Calculated properties

Ga4AlIn3Sb8 (space group R3m)
functional: hybrid DFT (HSE06)
calculated E_gap: 0.57 eV

Mo4SeS5Te2, isolated sheet
functional: DFT-PBEsol
calculated E_gap: 1.43 eV

zinc-blende boron phosphide(1 1 0) slab, slab thickness = 8.0 Å
functional: hybrid DFT (HSE06)
calculated E_gap: 1.41 eV
expt.: bulk BP (F-43m): band gap 2.0 eV (298 K)

tetragonal double perovskite Sr2GaSbO6(1 0 0) slab, slab thickness = 11.0 Å
functional: DFT-PBEsol
calculated E_gap: 1.08 eV
expt.: bulk Sr2GaSbO6 (B-site ordered tetragonal double perovskite, I4/m): band gap 3.83 eV (powder, 300 K, diffuse reflectance)

Mn2CdSi(1 1 0) slab (space group #123), slab thickness = 3.9 Å
functional: RPBE
calculated E_gap: 0.00 eV

AgCu(0 0 1) slab (space group #129), slab thickness = 7.2 Å
functional: DFT-PBEsol
calculated E_gap: 0.00 eV

β-Ga2O3 (space group C2/m), (001) surface, 11.3 Å film
functional: HSE06@PBE
calculated E_gap: 2.85 eV
expt.: bulk Ga2O3 (β, C2/m): optical gap 4.7 eV (single crystal, (001) face, UV transmission)

ordered CdS0.5Te0.5 (space group #156)
functional: DFT-PBEsol
remark: doubtful: the gap is so narrow that the bands may be crossed or inverted
calculated E_gap: 0.02 eV